Formula; Space group; Case; Functional; Remark; Result; observed
rhombohedral Hf3ZrMoWN6; R3, no. 146; V_{Mo}^{×}, 48-atom cell, from the pure elements; r²SCAN; doubtful: the cell's symmetry or starting geometry may have kept it from a lower structure; formation energy -0.54 eV; -
cassiterite (SnO2); -; (001) face, 8.1 Å film; PBE+D3(BJ); -; calculated minimum vertical band gap 0.195 eV; bulk SnO2 (rutile, P42/mnm): band gap 3.8 eV (powder, UV-vis-NIR diffuse reflectance)
Al4BAs4Sb; P1; Pb substituting for Al (site 1 of 4), 1 in 12; PET-OMAD-S (machine-learned potential); -; ΔE_sub 1.50 eV; -
tetragonal Mg3F2Br4; I4/mmm, no. 139; I_{Br}, 1 in 16; MACE-MPA-0 (machine-learned potential); -; ΔE_sub 0.77 eV; -
tetragonal LaCoSi(100) surface; P4/nmm, no. 129; 10.1 Å film; PBE; -; net magnetic moment μ 0.00 μB per atom; -
tetragonal NaHg2SI; P4/mmm, no. 123; -; r²SCAN; doubtful: the cell and its end members may not have kept one structure; formation energy referenced to the Pm-3m phases of Na3SI and Hg3SI -56.54 meV atom⁻¹; -
CdI2-type NiTe2; -; Mn_{Ni}, 1 in 9; PBEsol; doubtful; ⟨dNN⟩ (dopant site, 6-fold coordination) 2.613 Å; -
hexagonal SiC(10-10) surface; P63/mmc, no. 194; 4.9 Å film; PBEsol; -; workfunction 5.78 eV; SiC (phase not stated): work function 3.5 eV (apparent (Richardson) work function, thermionic emission)
trigonal CaGe2(11-20) surface; P-3m1, no. 164; 18.3 Å film; HSE03; -; calculated bandgap energy 0.00 eV; -
kappa-carbide Fe3AlC; -; -; PBEsol; doubtful; "polycrystalline transverse sound velocity 4.558 km s⁻¹; Debye temperature derived from elastic moduli 693.0 K"; -
rutile GeO2; P42/mnm; neutral Ge vacancy, 24-atom cell; PBEsol; doubtful: the moment doesn't fit the electron count, so bands are partly filled on this k-mesh; "net spin magnetic moment per cell 3.667 μB; largest local spin magnetic moment μ_spin 0.360 μB"; -
InGaSeTe; -; sheet; SCAN; -; calculated bandgap energy 0.74 eV; -
orthorhombic CrMnAs2; Pmc21, no. 26; -; SevenNet-l3i5 (machine-learned potential); without LO-TO splitting; highest-frequency Γ mode without LO–TO splitting 240 cm-1; -
TaNbP2; P-6m2; (11-20) surface, 8.2 Å film; PBEsol; -; workfunction 4.19 eV; -
cubic Y3AlF12; Im-3m, no. 229; -; PBEsol; -; volume per atom 18.2 Å³ per atom; -
Mg3S2Te; P3m1; Zn substituting for Mg (next to 1 S and 3 Te), 1 in 12; PBE; -; "calculated largest gap near EF 1.323 eV; calculated occupied-unoccupied gap 1.323 eV"; -
cubic Li2S(110) surface; -; 8.1 Å film; PBEsol; -; ionisation energy 5.35 eV; -
LiF; Fm-3m; Cl substituting for F, 1 in 27; HSE06; -; "calculated largest gap near EF 9.984 eV; calculated occupied-unoccupied gap 9.984 eV"; undoped LiF (Fm-3m): band gap 13.6 eV (direct, at zone centre)
cubic Zr4Co7Si6; Im-3m, no. 229; V_{Zr}^{×}, 34-atom cell; LDA; -; electronic density of states near the Fermi level (within about 0.4 eV) 0.502 states/eV per atom; -
Al2B3As5; Cm; -; PBEsol; -; hole effective mass mh* harmonically averaged over directions 0.252 m_0; -
cubic Ba2CoWO6; Fm-3m, no. 225; In_{Co}, 1 in 4; PBE; doubtful: it includes the strain energy of another functional's geometry; ΔE_sub -1.08 eV; -
trigonal ZrTiN2; P3m1, no. 156; V_{N}^{×}, 36-atom cell, from the pure elements; r²SCAN; -; formation energy 3.31 eV; -
monoclinic Hf2Si3GeN8; Cm, no. 8; -; SevenNet-l3i5 (machine-learned potential); -; volume per atom 10.6 Å³ per atom; -
monoclinic GaAlN2; Cm, no. 8; -; PBE0@PBE; -; calculated minimum vertical band gap 4.684 eV; -